First-principles data

Measurements on ZnSnO3 (R-3) find a band gap of 3.7 eV (powder, optical absorption). HSE06@PBE gives ilmenite-type ZnSnO3 a calculated band-gap energy of 3.2 eV.
PBE predicts that W2Ag in Fmmm, no. 69 has a calculated band-gap energy of 0.0 eV.
PBEsol gives Ti3NiSi4 in Pm, no. 6 (+1.5% (001) biaxial strain) a calculated band-gap energy of 0.0 eV.
LAK gives a two-dimensional (2D) nanosheet of GeBi2STe3 (uniaxial ΔL/L0 = +1.5% along the in-plane direction orthogonal to a shortest lattice vector) a calculated band-gap energy of 0.6 eV.
LDA gives VSn2 in Fddd (-0.8% uniaxial strain along [010]) a calculated band-gap energy of 0.0 eV.
PBE predicts that GeCu2O4 in I-42m, no. 121 has a calculated band-gap energy of 0.0 eV.
When unstrained InN (P63mc) is measured, the band gap is 0.7 eV (approximate). TASK gives wurtzite InN in P63mc (+2.4% shear strain between [0001] and [1-100]) a calculated band-gap energy of 0.5 eV.
HSE06@PBE gives In2SeS in P-6m2, no. 187 a calculated band-gap energy of 1.2 eV.
PBE+rVV10L predicts that HfZrTiN3 in Imm2 has a calculated band-gap energy of 0.0 eV.
PBEsol gives CoNiGeSi in Pmm2 (+2.4% uniaxial strain along [001]) a calculated band-gap energy of 0.0 eV.
GW (G₀W₀@PBE) predicts that HfPtS4 in P2/m (-1.6% uniaxial strain along [001]) (remark: doubtful: the step to a band edge, which was taken from another method's bands, may not hold here) has a calculated band-gap energy of 1.4 eV.
HSE06@PBE gives orthorhombic perovskite BaPbO3 (+1.6% (001) biaxial strain) (remark: doubtful: the step to a band edge, which was taken from another method's bands, may not hold here) a calculated band-gap energy of 0.3 eV.
PBE predicts that Li3Cr2Zn3 in P4mm, no. 99 (+1% (001) biaxial strain) has a calculated band-gap energy of 0.0 eV.
PBE predicts that PtMn2 in Immm, no. 71 (remark: not the ground state) has a calculated band-gap energy of 0.0 eV.
SCAN predicts that Na5Sb5P6H2 in Cm, no. 8 (shear strain of +4.5% between the [100] and [010] directions) has a calculated band-gap energy of 0.5 eV.
HSEsol gives Pb2TiSnO6 in Pmm2 (at 4 GPa) a calculated band-gap energy of 3.5 eV.